Simulation summary

When a neutral H interstitial in spinel cadmium indate (Fd$\bar{3}$m, cubic) (28-atom cell, chemical potentials of the pure elements) is calculated with LAK (remark: doubtful: it includes the strain energy of another functional's geometry), the defect formation enthalpy ΔH$_{f}$ is 1.21 eV. When a 2D sheet of BrIPb (R3m, rhombohedral) (number of layers: 1) is calculated with vdW-DF-cx (remark: doubtful), the electron affinity (EA) is 3.89 eV. When a (001) slab of altaite (lead telluride) (12.9 Å thick film) is calculated with DFT (LDA), the calculated energy gap is 1.03 eV. In experiments on bulk PbTe (rock salt, Fm-3m), the band gap is 0.19 eV (4 K, earlier experiment). We ran WC on Co$_{2}$GePtSi$_{2}$Ti$_{3}$ (Amm2, orthorhombic) and found that its calculated energy gap is 0.00 eV. When a 2D sheet of GaIn$_{5}$Te$_{6}$ is calculated with DFT-PBE, the electron affinity (EA) is 3.83 eV. When the zinc-blende Si$_{0.5}$Ge$_{0.5}$ (110) surface (F$\bar{4}$3m, cubic) (15.7 Å film with H-terminated surfaces) is calculated with DFT-PBEsol, the valence band maximum below the vacuum level is 4.39 eV. We ran SevenNet-0 (machine-learned potential) on the Ge$_{2}$Si$_{2}$TiV (100) surface (C2, monoclinic) (4.2 Å thick film) and found that its γ$_{surf}$ is 1.11 J/m2. When a 2D sheet of BiSbSeTe$_{2}$ (R3m, rhombohedral) (number of layers: 1) is calculated with PBE+D3(BJ), the mean distance to the closest neighbouring atom is 3.008 Å, the thickness t measured between outermost atomic centres is 7.184 Å and the a-axis lattice constant is 4.212 Å. When the ordered Ga$_{0.4}$Al$_{0.6}$ (010) surface (C2/m, monoclinic) (8.8 Å thick film) is calculated with DFT-r2SCAN, the calculated energy gap is 0.00 eV. We ran DFT-PBEsol on P at the O position in t-zirconia (site fraction 1/16) and found that its cell length c is 5.234 Å, its average distance from the dopant site to its 2 nearest neighbors is 2.419 Å and its relative change in volume per atom is 6.969 %. We ran DFT-PBE on the (11-20) surface of ferroelectric LiNbO3 (R3c) (10.4 Å film) and found that its calculated energy gap is 3.16 eV. When bulk LiNbO3 (R3c) is measured, the band gap is 3.95 eV (optical absorption). When ClLiNSc (R3m, rhombohedral) is calculated with DFT-PBEsol, the atomic volume is 13.8 Å³ per atom.